Simulation summary

ordered RuGe0.75Si0.25 (space group R3, #146), +2% biaxial strain parallel to (11-20), zero out-of-plane strain / DFT-PBE / energy relative to the unstrained cell: 13.31 meV/atom / mean in-plane stress, positive in tension: 7.585 GPa
ordered W0.125Mo0.875N (space group P3m1, #156), under biaxial strain of -0.5% in the (0001) plane / DFT-r2SCAN / volume: 10 Å³/atom
GdRh3Hg3Ge4 (space group P-6m2, #187) / PBE+U / formation energy: -0.1 eV/atom
TiVSi4 (space group F222, #22), +2% biaxial strain parallel to (100), zero out-of-plane strain / DFT-r2SCAN / mean distance to the nearest neighbour: 2.522 Å / shortest distance from Si to its first shell of neighbours: 2.506 Å / longest distance from Si to its first shell of neighbours: 2.814 Å
ordered Hf0.25Ti0.75N (space group Cmmm, #65) / DFT (LDA) (remark: doubtful: it includes the strain energy of another functional's geometry) / formation energy: -2.1 eV/atom
Sb2Te3, sheet, -1.6% uniaxial strain along a shortest lattice vector / HSE06@PBE / electron affinity: 4.1 eV
ZrWSe5 (space group I4mm, #107) / DFT-PBE / formation energy: -0.3 eV/atom
CuS (space group P42/mmc), at 5 GPa / DFT (LDA) / calculated band gap: 0.0 eV
W3Mo (space group P2/m) / DFT-PBEsol / lattice constant a: 2.724 Å / lattice constant b: 4.464 Å / lattice constant c: 5.222 Å / density: 17.19 g/cm³ / mean distance to the nearest neighbour: 2.724 Å / β of the conventional cell: 99.96 °
Bi2Te3 (space group R-3m, #166) / PET-OMAD-S+D3(BJ) (machine-learned potential) / volume: 32 Å³/atom; vs expt.: volume 33.95 Å³/atom (diffraction)
Ta (space group Im-3m, #229) / EAM (force field) / volume: 18 Å³/atom; vs expt.: volume 18.01 Å³/atom (diffraction)
NbSiBi (space group P4/nmm) / DFT-PBEsol / density: 9.561 g/cm³ / mean distance to the nearest neighbour: 2.725 Å / lattice constant a: 3.701 Å / lattice constant c: 8.369 Å / mean distance from the Bi site to its 9 nearest neighbours: 3.134 Å
A15 Zr3Au, under biaxial strain of -1% in the (110) plane / PET-OMat-S (machine-learned potential) / volume: 21 Å³/atom; vs expt.: unstrained Zr3Au (Pm-3n): volume 20.64 Å³/atom (diffraction)
cinnabar HgTe, +1% biaxial strain parallel to (0001), zero out-of-plane strain / DFT-PBE / lowest optical phonon at the zone centre (negative if imaginary): 17.32 cm⁻¹
In2YAlN4 (space group C2, #5) / DFT-PBEsol (remark: doubtful: it relaxed to a cell whose proportions differ from the given one's by over 8%) / volume: 15 Å³/atom
Zr2NTe (space group Pmm2, #25), under biaxial strain of +3% in the (100) plane / DFT-PBE / lattice constant a: 3.229 Å / lattice constant b: 3.537 Å / lattice constant c: 6.752 Å / density: 6.980 g/cm³ / mean distance to the nearest neighbour: 2.541 Å / shortest distance from Zr to its first shell of neighbours: 2.351 Å
cubic SrTiO3 (space group Pm-3m, #221) / DFT-PBE / Poisson's ratio (Hill average): 0.235 / longitudinal speed of sound in a polycrystal: 7.944 km/s / transverse speed of sound in a polycrystal: 4.673 km/s / elastic Debye temperature: 669.0 K; vs expt.: Poisson's ratio 0.23, longitudinal speed of sound 8.029 km/s (perovskite, 298 K, Hill average of single-crystal elastic constants, ultrasonic pulse), transverse speed of sound 4.778 km/s (perovskite, cubic, 298 K, Hill average of single-crystal constants, ultrasonic pulse), Debye temperature 490 K
K2Li8TaNbO10 (space group P1, #1), under biaxial strain of +1.6% in the (010) plane / optB88-vdW / hole mass (harmonic mean over directions): 2.391 m_e
InAlO3 (space group Imma, #74), under biaxial strain of -2% in the (010) plane / CHGNet 0.3.0+D3(BJ) (machine-learned potential) / energy relative to the unstrained cell: 10.60 meV/atom / mean in-plane stress, positive in tension: -8.658 GPa
ZrTiN2 (space group P3m1), +0.5% biaxial strain in the (0001) plane / DFT (LDA) / density of states within about 0.4 eV of the Fermi level: 0.367 states/eV per atom / energy relative to the unstrained cell: 0.760 meV/atom / mean in-plane stress, positive in tension: 2.334 GPa
Hf2NbN2 (space group R3m, #160), fixed Hf2ZrN2 cell / RPBE (remark: doubtful: the average over energy may be far from the value at the Fermi level itself, and can even change the other way) / density of states within about 0.2 eV of the Fermi level: 0.396 states/eV per atom
ScInAl2N4 (space group Pm) / DFT-PBEsol / lattice constant a: 5.136 Å / lattice constant b: 3.292 Å / lattice constant c: 5.875 Å / density: 4.510 g/cm³ / mean distance to the nearest neighbour: 1.944 Å / β of the conventional cell: 90.20 °
Cs4SnGeBr12 (space group R-3m), +1.12% shear strain between [1-100] and [0001] / DFT-PBEsol (remark: doubtful) / hole mass (harmonic mean over directions): 1.235 m_e
GeBiSb3Te7 (space group P3m1, #156), under biaxial strain of -1.5% in the (0001) plane / r2SCAN+rVV10 / volume: 32 Å³/atom
WRu3O8 (space group Pmmm), +1% biaxial strain in the (001) plane / DFT-r2SCAN / density of states within about 0.4 eV of the Fermi level: 0.675 states/eV per atom / energy relative to the unstrained cell: 4.059 meV/atom / mean in-plane stress, positive in tension: 6.305 GPa
InPGe (space group P63/mmc, #194) / PBE+D3 (remark: doubtful) / density of states within about 0.2 eV of the Fermi level: 0.434 states/eV per atom
tetragonal Mo5Si3 (space group I4/mcm, #140), +1% biaxial strain parallel to (001), zero out-of-plane strain / AM05 / calculated band gap: 0.0 eV; vs expt.: unstrained Mo5Si3 (I4/mcm): band gap 0 eV (metallic, no gap)
LaIr3Si2 (space group P6/mmm, #191) / vdW-DF (remark: without LO-TO splitting) / highest zone-center phonon frequency: 400 cm-1
SnGeSb4Te8 (space group R-3m, #166) / DFT (LDA) (remark: doubtful: it includes the strain energy of another functional's geometry) / formation energy: -0.1 eV/atom
antiperovskite MgCCo3 (space group Pm-3m, #221) / DFT-PBE / largest spin moment on one atom: 0.394 μB
ordered Sc0.5In0.5N (space group R-3m, #166) / DFT (LDA) (remark: without LO-TO splitting) / highest zone-center phonon frequency: 594 cm-1
Co2InSb (space group P21, #4), -1.5% uniaxial deformation along [001] / DFT-PBEsol (remark: doubtful: the average over energy may be far from the value at the Fermi level itself, and can even change the other way) / density of states within about 0.2 eV of the Fermi level: 0.606 states/eV per atom